First-principles data

Crystal & Space group & System & experiment & Functional & Remark & Calculated smallest direct gap [eV] \\
\hline
InAl2P2As & I-4m2 & on the lattice of InAl2P2Sb & - & PBEsol & - & 1.161 \\
tetragonal AlHg$_{2}$AgTe$_{4}$ & I-42m & under 1.5 GPa & - & LDA & - & 0.197 \\
monoclinic ZnHgMgS$_{3}$ & Cm & - & - & WC & - & 1.177 \\
orthorhombic PbCd$_{3}$Te$_{4}$ & Pmm2 & lattice fixed to that of Cd$_{3}$HgTe$_{4}$ & - & HSE06 & - & 2.179 \\
wolframite TaInO$_{4}$ & P2/c & - & - & MS-B86bl & - & 4.022 \\
rhombohedral HfBi$_{2}$SrO$_{6}$ & R3 & under 6 GPa & - & HSE12 & - & 4.613 \\
orthorhombic AuLuOS & Cmme & - & - & HSE06 & - & 0.948 \\
wurtzite BN & - & -3% [11-20] uniaxial strain & BN (hexagonal (layered), P63/mmc): smallest direct gap 6.42 eV (film, 300 K, photocurrent excitation spectroscopy) & GW (G0W0@PBEsol) & - & 10.07 \\
MgC2 & P42/mnm & - & - & LC-ωPBE & - & 9.108 \\
monoclinic Mo$_{2}$WSTe$_{3}$Se$_{2}$ & Cm & - & - & BEEF-vdW & - & 1.258 \\
orthorhombic HZnOF & Pnma & [100]–[010] shear strain: +4.5% & - & MN12-SX & - & 4.588 \\
tetragonal Ba$_{2}$OTe & P4/nmm & [001]–[100] shear strain: +3% & unstrained Ba2OTe (P4/nmm): optical gap 3.0 eV (approximate value) & CAM-B3LYP & - & 5.391 \\
Ca1 N1 O2 Ta1 & P4mm & - & Ca1 N1 O2 Ta1 (perovskite, Pnma): optical gap 2.4 eV (powder, from absorption onset wavelength, diffuse reflectance) & HSE06 & doubtful: two programs disagree under PBEsol & 3.544 \\
orthorhombic Al$_{2}$InBAs$_{4}$ & Amm2 & - & - & HISS+SOC & - & 0.864 \\
Ga2S2Te & Cc & - & - & evGW0@PBEsol & - & 2.963 \\
rhombohedral ordered In$_{0.75}$Ga$_{0.25}$As$_{0.25}$P$_{0.75}$ & R3m & - & - & HISS & - & 1.301 \\
HfTiGe2O8 & I-4 & at 2 GPa & - & r2SCAN+D3(BJ)-ATM & - & 3.075 \\
tetragonal ordered Sc$_{0.2}$In$_{0.8}$N & I4/m & - & - & MN12-SX & - & 1.879 \\
hexagonal YN & P6$_{3}$/mmc & - & YN (Fm-3m): smallest direct gap 1.45 eV (powder, optical absorption edge) & HSE06 & - & 1.976 \\
cubic NaPN$_{2}$ & Fd-3m & - & - & MN12-SX & - & 1.269 \\
PbSiO3 & Pm-3m & -1.5% biaxial strain in the (001) plane & - & r2SCAN & - & 3.515 \\
monoclinic ordered Ge$_{0.625}$Si$_{0.375}$ & Pm & (001) in-plane biaxial strain of +2.4% & - & HSE06 & doubtful & 0.653 \\
trigonal ZrCs$_{2}$Cl$_{6}$ & P-3m1 & - & ZrCs2Cl6 (Fm-3m): optical gap 4.77 eV (nanostructure, UV-visible absorption onset) & HSE06 & - & 5.081 \\
trigonal ordered LiSr$_{0.5}$Ca$_{0.5}$Bi & P-3m1 & - & - & PBE0 & - & 1.739 \\